Computed values

Task: estimate the DFT-PBEsol result for Sr2YbTl2H2 [I4/mmm].
Answer: ρ(300 K) 25.0 μΩ·cm

Q: What does DFT-r2SCAN give for cubic LiTcAl₂ [Fm3̄m]?
A: The calculated VBM–CBM gap is 0.00 eV.

Task: estimate the r2SCAN+rVV10 result for rhombohedral HBO₂ [R3].
Answer: atomic volume 7.3 A^3/atom
In experiments on HBO2 (P21/c), the volume is 8.79 Å³/atom (183 K, diffraction).

Q: What does r2SCAN, of the electrons alone, at long wavelengths give for rhombohedral BiSbTeSe₂ [R3m]?
A: The birefringence magnitude is 1.233 and the RI is 4.710.

Task: estimate the DFT-r2SCAN result for orthorhombic ScZrP [Pnma].
Answer: net magnetization 0.00 μB per atom

Task: estimate the r2SCAN, of the electrons alone, at long wavelengths result for CsBrF [I4/mmm].
Answer: RI 1.664 and birefringence magnitude 0.407

Task: estimate the DFT-r2SCAN result for π-SmBO₃ [C2/c].
Answer: atomic volume 11.6 A^3/atom
When SmBO3 (P1) is measured, the volume is 11.80 Å³/atom (diffraction).

Task: estimate the r2SCAN+rVV10 result for monoclinic CoTeSeBr₂ [Pm].
Answer: net magnetization 0.05 μB per atom

Q: What does DFT-r2SCAN give for trigonal Hf₂SbN₂ [P3̄m1]?
A: The enthalpy of formation is -1.47 eV/atom.

Task: estimate the DFT-HSE06 result for orthorhombic Sr₄SnS₅ [Imm2].
Answer: calculated VBM–CBM gap 1.21 eV

Task: estimate the DFT-r2SCAN result for orthorhombic NaPtB [Pbam].
Answer: enthalpy of formation -0.37 eV/atom

Task: estimate the DFT-PBEsol result for orthorhombic K₂Se₃ [Cmc2₁].
Answer: calculated VBM–CBM gap 0.64 eV